Simulation summary

AlBNP (11-20) (R3m), 9.5 Å thick film by HSE06@PBE → calculated direct band gap 2.154 eV
LiNbS3 (R3c) by HSE06@PBE → calculated direct band gap 1.874 eV
BiLi2NbO6 (R-3) by HSE03 → calculated direct band gap 2.896 eV
Ge3Sn (P21/m), (010) surface, 8.2 Å film, hydrogen-capped by vdW-DF2 → calculated direct band gap 0.900 eV
HfSSe (Cm) by PBE0@PBE → calculated direct band gap 2.224 eV
S4SnZr (P2/m), two-dimensional crystal, 4-layer stack by HSE03 → calculated direct band gap 1.476 eV
MoS2Se2W (Cm), two-dimensional crystal, 2-layer stack by PBE+D3(BJ) → calculated direct band gap 1.395 eV [experimental value: MoS2Se2W (alloy, P63/mmc): optical gap = 1.74 eV (nanostructure, UV-Vis absorbance)]
HgMgS3Zn (11-20) (P3m1), 7.9 Å thick film by DFT-PBE → calculated direct band gap 2.031 eV
zinc-blende SnC (F-43m), (110) surface, 5.4 Å film, hydrogen-capped by DFT-PBE → calculated direct band gap 2.463 eV
Al2CO (P-6m2), (11-20) surface, 3.5 Å film by DFT-PBE → calculated direct band gap 2.712 eV
AlN4ScY2 (11-20) (R-3m), 4.9 Å thick film by DFT-PBE → calculated direct band gap 0.378 eV
cubic GeMg2 (111), 11.1 Å thick film by PW91 → calculated direct band gap 0.723 eV [experimental value: bulk GeMg2 (antifluorite, Fm-3m): smallest direct gap = 1.64 eV (E0 transition at k = 0, tentative assignment, electroreflectance)]
rock salt PbTe (001), 16.1 Å thick film by hybrid DFT (HSE06) → calculated direct band gap 1.178 eV [experimental value: bulk PbTe (rocksalt, Fm-3m): smallest direct gap = 0.32 eV (300 K)]
BC2N (110) (P2221), 10.2 Å thick film by HSE06@PBE → calculated direct band gap 1.225 eV
Al2InP3 (I-4m2) by HSE06@PBE → calculated direct band gap 2.541 eV
GaO3Sc (11-20) (R3c), 10.3 Å thick film by hybrid DFT (HSE06) → calculated direct band gap 4.851 eV